Computed values

Al2S3 [P-31m], no spin | r2SCAN+rVV10 | volume: 20 Å³ per atom
pyrochlore O₇Ti₂Y₂ [Fd-3m] | r2SCAN | bulk modulus: 204 GPa; vs measured: bulk modulus = 170.7 GPa (single crystal, resonant ultrasound spectroscopy)
F₂K₂MgMn₂P₂ [I4/mmm] | r2SCAN | volume: 17 Å³ per atom
CrO₇SiTe [R3] | r2SCAN+rVV10 | magnetic moment: 0.0 μB per atom
NiTe₂(120) [Pnnm], no spin | r2SCAN+rVV10 | work function: 4.8 eV; vs measured: NiTe2 (P-3m1): work function = 4.5 eV (single crystal, (0001) face, 300 K, low-energy cutoff in two-photon photoemission)
C₂IrY [Amm2] | r2SCAN | calculated band gap: 0.0 eV
Cr₃Mn₂(118) [I4/mmm] | r2SCAN+rVV10 | work function: 3.9 eV
monoclinic InO₄V [C2/m] | r2SCAN | magnetic moment: 0.0 μB per atom
C₃Cr₂Y₂ [C2/m] | r2SCAN | formation energy: -0.3 eV per atom
ZnSnSe2 [Pna21] | r2SCAN+rVV10 | density: 5.51 g/cm³ | energy above competing phases: 127 meV/atom | cohesive energy: 3.17 eV/atom
AlCFe₃ [R-3m] | r2SCAN | density: 6.18 g/cm³ | energy above competing phases: 118 meV/atom | cohesive energy: 5.07 eV/atom | states at Fermi level: 0.64 per eV per atom
Mg11Ti4O16 [C2] | r2SCAN+U | volume: 10 Å³ per atom
Mn₈Si [R-3] | r2SCAN | volume: 14 Å³ per atom
IrPtS₅Zr [P3m1] | r2SCAN+rVV10 | formation energy: -0.9 eV per atom
HO₅ScSr₄ [R-3m] | r2SCAN | volume: 16 Å³ per atom
N₄SiWZn [Pna2₁] | r2SCAN | density: 6.12 g/cm³ | energy above competing phases: 138 meV/atom | cohesive energy: 5.37 eV/atom
Mn5PtAs2 [P4/nmm] | r2SCAN+rVV10 | volume: 16 Å³ per atom
BHfO₅Rh [P-42₁m] | r2SCAN | volume: 12 Å³ per atom
CCr₂Si₂Th(102) [P4/mmm] | r2SCAN | work function: 3.8 eV
Co₂KPS [I4mm] | a learned potential, on a structure that the potential relaxed and DFT didn't | volume by a learned potential, on a structure that it relaxed and DFT didn't: 17.32 Å³ per atom | formation energy by a learned potential, on a structure that it relaxed and DFT didn't: -0.647 eV per atom | energy above rivals by a learned potential, on a structure that it relaxed and DFT didn't: 172 meV per atom
BiGa₃O₆ [Pna2₁], no spin | r2SCAN+U+rVV10 | density: 7.32 g/cm³
TaIr [Pmma] | r2SCAN+rVV10 | formation energy: -0.6 eV per atom
F₆Hg₂Pb [Immm] | r2SCAN | density: 8.81 g/cm³ | energy above competing phases: 1 meV/atom | cohesive energy: 2.93 eV/atom
Au₂Mn₂O₅ [C2] | r2SCAN+U | largest atomic moment: 2.79 μB | magnetisation: 0.00 T | lead of parallel spins over the best other order: -3 meV per magnetic atom
CrGeTe₃ [R-3] | r2SCAN+rVV10 | volume: 28 Å³ per atom; vs measured: volume = 27.36 Å³/atom (270 K, diffraction)
Mg₂O₄Si [Imm2] | r2SCAN | magnetic moment: 0.0 μB per atom
AsSbSe₃ [P3₁] | r2SCAN+rVV10 | exfoliation energy: 17.5 meV/Å² | depth of a free layer's highest filled level below the vacuum's: 5.79 eV | net moment of a free layer: 0 μB per nm² | calculated excess of a free layer's least direct gap over its band gap: 0.00 eV | calculated excess of a free layer's band gap over the crystal's: 1.74 eV
Bi₃CsIn₄ [R-3c] | r2SCAN+rVV10 | shear modulus: 15 GPa | Young's modulus: 38 GPa
Re(NH3)2O(OH)2 [P1] | r2SCAN+rVV10 | bulk modulus: 63 GPa
Cu₄MgZr [F-43m] | r2SCAN | volume: 14 Å³ per atom
TiV2O4 [Fd-3m] | r2SCAN+U | bulk modulus: 181 GPa
CsTlCrGeBr6 [I4/m] | r2SCAN+rVV10 (remark: the magnetic order is undecided) | largest atomic moment: 3.58 μB | magnetisation: 0.15 T | lead of parallel spins over the best other order: 0.0 meV per magnetic atom